Simulation summary

* rutile germanium dioxide: PBE lowest optical phonon at the zone centre (negative if imaginary) 151.5 cm⁻¹
* scandium oxide [Pbcn], on the lattice of Y2O3: PBEsol electron effective mass 1.74 m_e
* intermetallic PdPb2 [I4/mcm], -1% biaxial strain in the (001) plane: PET-OMat-S (machine-learned potential) volume 24.2 Å³/atom [lab value: unstrained PdPb2 (I4/mcm): volume = 22.95 Å³/atom (diffraction)]
* TaNbP2 [Imm2]: LDA volume 15.3 Å³/atom
* gallium aluminum arsenide (Ga5AlAs6) [Cm]: PET-OMat-S (machine-learned potential) elastic Debye temperature 324.6 K
* forsterite (magnesium orthosilicate), at 7.5 GPa: r2SCAN electron effective mass 0.44 m_e
* InAl3As3Sb [Ima2]: PBE+D3(BJ) volume 25.7 Å³/atom
* fcc potassium: LDA density of states within about 0.2 eV of the Fermi level 0.733 states/eV per atom, mean Fermi velocity 8.078 10⁵ m/s, energy relative to the bcc structure -3.67 meV/atom
* intermetallic NiCu2 [Fm-3m]: PET-OMat-S (machine-learned potential) volume 13.6 Å³/atom
* lead zinc sulfide (PbZnS2) [I4/mcm]: PET-OMAD-S (machine-learned potential) volume 20.2 Å³/atom
* Al2PAs [R3m]: PBEsol elastic constant C13 42.21 GPa, elastic constant C33 153.4 GPa, elastic constant C44 37.41 GPa
* hafnium germanate [P21/c]: PBE mean distance from the Hf site to its 6 nearest neighbours 2.083 Å